Computed values

When Ag3 Cr1 Sc3 Se8 (R-3m, no. 166) is calculated with PET-OMat-S (machine-learned potential), the formation energy is -0.90 eV per atom.
We ran LDA on CaMgGe2P4 (I-4) (on the lattice of CaMgSi2P4) and found that its hole mass (harmonic mean over directions) is 0.402 m_e.
When MgSn3C (Pm-3m) is calculated with MS-PBEl, the formation energy is 0.75 eV per atom.
When Cl1 Hg1 I1 (P21/m, no. 11) is calculated with rev-vdW-DF2, the volume is 34.4 Å³ per atom.
When Ag5 Eu4 Sr1 (P4/mmm, no. 123) (on the lattice of SrCa4Ag5) is calculated with r²SCAN, the elastic Debye temperature is 175.9 K.
When Au5 Cr1 (Pm, no. 6) is calculated with PBEsol+DMFT, the calculated band gap is 0.00 eV.
We ran rVV10 on Ga1 In7 S3 Se5 (P3m1, no. 156) (at 4.5 GPa) (remark: doubtful: the gap is so narrow that the bands may be inverted) and found that its hole mass (harmonic mean over directions) is 0.238 m_e.
We ran GGA-PBEsol on Ga4 Se5 Te1 (C2, no. 5) and found that its shear modulus (Hill average) is 14.36 GPa, its Young's modulus (Hill average) is 40.24 GPa, its Poisson's ratio (Hill average) is 0.402, its longitudinal speed of sound in a polycrystal is 3.821 km/s, its transverse speed of sound in a polycrystal is 1.550 km/s and its elastic Debye temperature is 185.7 K.
When As1 Sc1 (P63/mmc, no. 194) is calculated with LDA, the density of states within about 0.2 eV of the Fermi level is 0.191 states/eV per atom and the mean Fermi velocity is 4.777 10⁵ m/s.
When Ag1 Hf1 Zr1 (P4/nmm, no. 129) is calculated with PET-MAD-S 1.6 (machine-learned potential), the bulk modulus is 101 GPa.
When tetragonal Pt2Si (+1% uniaxial strain along [110]) is calculated with r²SCAN, the volume is 15.5 Å³ per atom. In the lab, unstrained Pt2Si (I4/mmm) shows a volume of 15.49 Å³/atom (diffraction).
When Cd1 Se2 Zn1 (P3m1, no. 156) (-2.4% biaxial strain in the (0001) plane) is calculated with Stillinger-Weber (force field), the lowest optical phonon at the zone centre (negative if imaginary) is 75.62 cm⁻¹.
When La2Sn2O7 (Fd-3m) (+0.75% shear strain between [001] and [110]) is calculated with PBE0, the calculated band gap is 5.19 eV. Measurements on unstrained La2Sn2O7 (pyrochlore, Fd-3m) find a band gap of 4.5 eV.
We ran GGA-PBEsol on NaSb (P21/c) and found that its formation energy is -0.31 eV per atom. As measured, it has a formation enthalpy of -15.8 kcal/mol (monoclinic, 298 K).
We ran rev-vdW-DF2 on Se1 Te1 W1 (P-1, no. 2) (P-1 order) and found that its volume is 24.0 Å³ per atom.
When Cu2 Ge1 Mg1 Se4 (I-4, no. 82) is calculated with r²SCAN, the volume is 22.6 Å³ per atom.
We ran r²SCAN on Ag1 Ba2 O4 Y1 (P4/mmm, no. 123) and found that its volume is 20.1 Å³ per atom.
When B2 IrAl (+3% uniaxial strain along [110]) is calculated with HSE, the calculated band gap is 0.00 eV.
When ScP (P63/mmc) (started as wurtzite) is calculated with SOGGA, the density of states within about 0.2 eV of the Fermi level is 0.075 states/eV per atom and the energy relative to the NiAs type structure is 179.1 meV/atom.
We ran HSE on Ag1 In9 Ni5 (P31m, no. 157) (+2% biaxial strain in the (0001) plane) (remark: doubtful) and found that its energy relative to the unstrained cell is 8.656 meV/atom.
We ran HISS on O2 Sc1 (C2/m, no. 12) and found that its calculated band gap is 6.15 eV.
We ran r²SCAN+rVV10 on S2 Se2 Sn1 Zr1 (C2/m, no. 12) and found that its density of states within about 0.2 eV of the Fermi level is 0.129 states/eV per atom, its shear modulus (Hill average) is 17.94 GPa, its Young's modulus (Hill average) is 45.22 GPa and its Poisson's ratio (Hill average) is 0.260.
We ran r²SCAN on Br1 Co1 La1 Nb2 O7 (P4/mmm, no. 123) (+1.5% biaxial strain in the (001) plane) and found that its lattice constant a is 3.946 Å, its lattice constant c is 11.69 Å, its density is 5.251 g/cm³, its mean distance to the nearest neighbour is 2.059 Å, its shortest distance from Br to its first shell of neighbours is 2.790 Å and its longest distance from Br to its first shell of neighbours is 2.790 Å.
When BaFe2P4O14 (C2/c) is calculated with rev-vdW-DF2 (remark: not the ground state), the largest spin moment on one atom is 4.084 μB.